Calculated properties

## AlSb (F-43m)
rev-vdW-DF2 results
cell volume per atom: 29.9 Å³ per atom
experiment: volume 28.86 Å³/atom (diffraction)